C6Si5Sn in P3m1 | HSE06@PBE | calculated band gap: 1.79 eV
HfMoN2 in P-3m1, -3% biaxial strain in the (0001) plane | DFT-PBE | DOS near E_F (about ±0.2 eV): 0.237 states/eV per atom | strain energy E_s: 37.02 meV per atom | mean in-plane normal stress in the tension-positive convention: -18.69 GPa
Ba2ZrSnO6 in P4/mmm | DFT-PBE | lowest zone-center optical phonon frequency (negative if imaginary): 82.45 1/cm | mean electronic dielectric constant ε_∞: 4.696
Ge7Sn in P3m1 | DFT-PBEsol | lattice parameter a: 4.088 Å | c-axis length: 13.45 Å | density: 5.351 g/cc | mean NN distance: 2.487 Å | minimum first-shell distance around Ge: 2.459 Å | first-shell Ge bond distance (max.): 2.631 Å
Al4Br7 in R-3m, on the lattice of In4Br7 | MS2 | calculated band gap: 2.71 eV
CaCuOS in Pmmm | PBE+D3(BJ) (remark: doubtful) | DOS near E_F (about ±0.2 eV): 0.249 states/eV per atom
Br2Pb, nanosheet | DFT (r2SCAN) | conduction band minimum below the vacuum level: 4.09 eV
HfO4Zr in P2_1 | DFT-PBEsol | volume per atom: 11.1 Å3/atom
LaYO3 in P3m1 | DFT-PBE | density: 6.018 g/cc | lattice parameter a: 3.812 Å | c-axis length: 6.047 Å
BiSe6Sr2Ti in P4/mmm | SevenNet-l3i5 (machine-learned potential) (remark: without LO-TO splitting) | ω_max(Γ): 233 1/cm
NbV in Cmmm, +2.4% biaxial strain in the (010) plane | DFT-PBE | DOS near E_F (about ±0.2 eV): 1.776 states/eV per atom | mean carrier speed at the Fermi energy: 3.735 10⁵ m/s | strain energy E_s: 10.50 meV per atom | mean in-plane normal stress in the tension-positive convention: 3.662 GPa
O3PbSr in Pm-3m | RPBE+D3 (remark: doubtful: it includes the strain energy of another functional's geometry) | formation energy from the elements: -1.54 eV/atom; vs experiment: O3PbSr (Pnma): formation enthalpy = -949.4 kJ/mol, or -1.968 eV/atom (powder, 298.15 K, isoperibol solution calorimetry in 6M HCl)